Calculated properties

When the (10-11) facet of Tb3CuSnS7 (P6_3) is calculated with r2SCAN (remark: may be polar), the γ_surf is 0.68 J/m². We ran r2SCAN+U on NiP2O6 (C2/c) and found that its volume per atom is 11.6 A^3/atom. When Na2LiGaAs2 (Cmce) is calculated with HSE06, the net magnetic moment μ is 0.00 μB per atom. When barium trisulfide (P-42_1m) is calculated with r2SCAN+rVV10, the formation enthalpy is -1.32 eV atom⁻¹. When the (110) facet of NaGe2N3 (Cmc2_1) is calculated with r2SCAN, the ionization energy is 4.81 eV. When SrIn2O4 (Pnma) is calculated with r2SCAN, the volume per atom is 13.3 A^3/atom. When it is measured, the volume is 13.10 Å³/atom (diffraction). We ran r2SCAN on Tb3Ni6Sn5 (Immm) and found that its bulk modulus is 112 GPa. We ran a fit to the RPA's screening (on r2SCAN's bands) on Na2OsO4 (P-62m) and found that its screening parameter is 1.33 Å⁻¹. We ran PBEsol+DMFT at 600 K with a fixed double counting, paramagnetic on Mn7Fe (Fm-3m) and found that its paramagnetic DMFT band gap is 0.0 eV, its largest unscreened (instantaneous) local moment along one axis within DMFT is 3.41 Bohr magnetons and its long-lived local magnetic moment (DMFT) is 3.13 Bohr magnetons. When angelellite (Fe4O3(AsO4)2) is calculated with r2SCAN+U, the magnetisation μ0M is 0.00 T and the energy by which FM order is favored over the best competing order is -143 meV per magnetic atom. We ran r2SCAN on Y2RuGe2 (C2/m) and found that its theoretical density is 6.83 g/cm3, its E_compound − E_competing phases is 1 meV/atom, its crystal binding energy relative to isolated atoms is 5.34 eV atom⁻¹ and its total density of states (TDOS) at EF is 0.50 per eV per atom. When Mg3IrO6 (R3) is calculated with r2SCAN, the volume per atom is 10.4 A^3/atom. When the (0001) facet of RbScO2 (P6_3/mmc) is calculated with r2SCAN, the ionization energy is 1.27 eV. When CoPd7 (I4/mmm) is calculated with r2SCAN+DMFT at 600 K with a fixed double counting, the magnetic-ion PDOS normalized to the total DOS at the poorer DMFT gap edge (0 when the gap is absent or determined by a wide band) is 0.00 %. When TiGa2 (I41/amd) (u: 5.1, double counting: fixed, bands: pbesol, kelvin: 600) is calculated with PBEsol+DMFT at 600 K with U = 5.1 eV and a fixed double counting, the magnetic-ion PDOS normalized to the total DOS at the poorer DMFT gap edge (0 when the gap is absent or determined by a wide band) is 0.00 %. We ran r2SCAN on La2Mn3ZnGe4 (P-4m2) and found that its maximum local magnetic moment is 3.72 Bohr magnetons, its magnetisation μ0M is 0.00 T, its magnitude of the spin polarization at the Fermi level is 0.00 % and its energy by which FM order is favored over the best competing order is -70.9 meV per magnetic atom. We ran r2SCAN on Nd2ThSi4 (Immm) and found that its bulk modulus is 96 GPa. We ran r2SCAN+rVV10 on Li5Hf3Se8 (R-3m) and found that its computed band gap Eg is 0.00 eV. When the (010) facet of C12N2Br2F8 (P2_1/c) is calculated with r2SCAN+D4, the γ_surf is 0.12 J/m². We ran r2SCAN on the (110) facet of Y3Cu (Pnma) and found that its γ_surf is 1.11 J/m². When Fe3Co4Ge2 (P-3m1) is calculated with r2SCAN, the formation enthalpy is -0.16 eV atom⁻¹. We ran r2SCAN on BaTiOF4 (Pbcm) and found that its net magnetic moment μ is 0.00 μB per atom. We ran HSE06 on CdBeSi2N4 (I-4) and found that its computed band gap Eg is 4.40 eV. When Al2GeSe (I-42d) is calculated with r2SCAN, the volume per atom is 23.7 A^3/atom.